Calculated properties

| Formula | Symmetry | measured | Method | Remark | ω_max(Γ) [cm^-1] |
|---|---|---|---|---|---|
| trigonal Rb2NaIrCl6 | P-3m1, no. 164 | - | PET-OMAD-S+D3(BJ) (machine-learned potential) | without LO-TO splitting | 327 |
| rhombohedral Fe5Al2 | R-3m, no. 166 | - | PET-OMat-S (machine-learned potential) | without LO-TO splitting | 372 |
| Hf2FeCu | P4/mmm | - | PET-OMat-S (machine-learned potential) | without LO-TO splitting | 187 |
| rhombohedral Ga4BAs4Sb | R3m, no. 160 | - | PET-OMat-S (machine-learned potential) | without LO-TO splitting | 597 |
| monoclinic Rh2Cu5 | C2/c, no. 15 | - | PET-OMat-S (machine-learned potential) | without LO-TO splitting | 252 |
| orthorhombic CdZn2Te3 | Imm2, no. 44 | - | PET-OMat-S (machine-learned potential) | without LO-TO splitting | 168 |
| tetragonal Hf2CrSi2 | P4/mbm, no. 127 | - | DFT-PBEsol | without LO-TO splitting | 470 |
| monoclinic Sc3In2Te6 | C2/m, no. 12 | - | PET-OMat-S (machine-learned potential) | without LO-TO splitting | 233 |
| HfSnS2 | R-3m | - | DFT-PBEsol | without LO-TO splitting | 349 |
| tetragonal MoMn2Al | P4/mmm, no. 123 | - | DFT-r2SCAN | doubtful; without LO-TO splitting | 298 |
| tetragonal Ti2Pt2InBi | I-42d, no. 122 | - | DFT-PBEsol | without LO-TO splitting | 250 |
| triclinic Gd3CuO6 | P-1, no. 2 | - | DFT-r2SCAN | without LO-TO splitting | 633 |
| Ti6CN2 | P42/mnm | - | DFT-PBEsol | without LO-TO splitting | 700 |
| monoclinic SrAu2Sn2 | P21/m, no. 11 | - | DFT-PBEsol | without LO-TO splitting | 172 |
| tetragonal MgHf2Zr | P4mm, no. 99 | - | PET-OMAD-S (machine-learned potential) | without LO-TO splitting | 222 |
| triclinic Nb3W2Mo3 | P-1, no. 2 | - | DFT-PBEsol | doubtful: it relaxed to a cell whose proportions differ from the given one's by over 8%; without LO-TO splitting | 265 |
| tetragonal Ti2Ag5 | I4/mmm, no. 139 | - | SevenNet-0 (machine-learned potential) | without LO-TO splitting | 232 |
| monoclinic Cu7Al3 | C2/m, no. 12 | - | PET-OMat-S (machine-learned potential) | without LO-TO splitting | 309 |
| tetragonal Zr3Fe2Ir | P4/mmm, no. 123 | - | DFT-PBEsol | without LO-TO splitting | 243 |
| rhombohedral HgZn2S2Se | R3m, no. 160 | - | Stillinger-Weber (force field) | without LO-TO splitting | 451 |
| monoclinic Ga4Se3S | C2/m, no. 12 | Ga4Se3S (alloy, P-6m2): highest zone-centre phonon = 324.9 cm⁻¹ (300 K, Raman scattering) | rVV10 | without LO-TO splitting | 304 |
| tetragonal Cd5Se4Te | I-4, no. 82 | - | bond-order (force field) | without LO-TO splitting | 225 |
| hexagonal CuIn6Sb2 | P-62m, no. 189 | - | MACE-MPA-0 (machine-learned potential) | without LO-TO splitting | 119 |
| cubic PdSbF6 | Fm-3m, no. 225 | - | PET-MAD-S 1.6 (machine-learned potential) | without LO-TO splitting | 543 |
| WMoPt4 | P4/mmm | - | EAM (force field) | without LO-TO splitting | 181 |
| monoclinic Ti8C2N3 | C2/m, no. 12 | - | PET-OMAD-S (machine-learned potential) | without LO-TO splitting | 689 |
| CsKPdH4 | I-4m2 | - | DFT-PBEsol | without LO-TO splitting | 1865 |
| monoclinic SrAuSbTe3 | P21/m, no. 11 | - | MACE-MPA-0 (machine-learned potential) | without LO-TO splitting | 142 |
| BaAsF | Cmcm | - | SevenNet-l3i5 (machine-learned potential) | without LO-TO splitting | 228 |
| orthorhombic RaAg2SiSe4 | I222, no. 23 | - | PET-MAD-S 1.6 (machine-learned potential) | doubtful: it relaxed to a cell whose proportions differ from the given one's by over 8%; without LO-TO splitting | 389 |
| cubic IrPdCuGa | F-43m, no. 216 | - | DFT-PBEsol | without LO-TO splitting | 217 |
| V2MoFe | Fm-3m | - | PET-OMat-S (machine-learned potential) | without LO-TO splitting | 260 |